Computed values

HSE06 predicts that Pd₂AuSn₂ (P3m1) (at 3 GPa) has a computed band gap of 0.00 eV.

HSEsol gives Hf₃NbN₃ (R3m) a computed band gap of 0.00 eV.

HISS predicts that CdSc2ZrO (P4/mmm) has a computed band gap of 0.00 eV.

HSE03 gives KLi₂Sb (Fm3̄m) a computed band gap of 1.92 eV.

LDA gives Ni₂CuAg₅ (P2/m) a computed band gap of 0.00 eV.

PBEsol gives YCu₄Al₂ (I4/mmm) a computed band gap of 0.00 eV.

HSE06 predicts that ZnGeS₂ (R3m) (on the lattice of ZnGeSe2) has a computed band gap of 1.94 eV.

HSE06 gives V₄InC₂As (P6̄m2) a computed band gap of 0.00 eV.

B1WC gives MgZnHgO₃ (P2/m) (+2% uniaxial strain along [001]) a computed band gap of 2.26 eV.

r2SCAN+D3(BJ) gives gallium niobate (C2/m) a computed band gap of 4.05 eV.

DD-RSH-CAM predicts that InAlSb2 (Pmm2) has a computed band gap of 0.87 eV.

SCAN predicts that LuNiZn₄ (P6̄m2) has a computed band gap of 0.00 eV.

HSE06 gives CsZn₄P₂As (P4/mmm) a computed band gap of 0.87 eV.

DD-r2SCANH predicts that GaAl2P2Sb (I-4m2) has a computed band gap of 1.75 eV.

HSEsol gives Zn₂SnS₂Se (P3m1) a computed band gap of 1.99 eV.

HSE06 predicts that MgTiRhIn (F4̄3m) (on the lattice of MgTiRhAl) has a computed band gap of 1.06 eV.

HSE06 predicts that CaGa₂Te₄ (P4̄2m) has a computed band gap of 1.26 eV.

LDA gives CsMgSb (P4/nmm) a computed band gap of 0.68 eV.

vdW-DF3-opt2 gives Y2ScAlN4 (Pmmm) a computed band gap of 0.41 eV.

HSE06 gives KScS₂ (P3̄m1) a computed band gap of 2.90 eV.

HISS+SOC predicts that Li₂CdI₄ (Cmmm) has a computed band gap of 3.21 eV.

In experiments on GaAl3N4 (alloy, P63mc), the band gap is 5.2 eV (film, doped, 295 K, photoluminescence). HSEsol gives GaAl3N4 (Amm2) a computed band gap of 4.32 eV.

PBEsol gives Sc₅Co₄Pt (P4/mmm) a computed band gap of 0.00 eV.

SCAN gives Cd₃Sb₂ (P3̄m1) a computed band gap of 0.00 eV.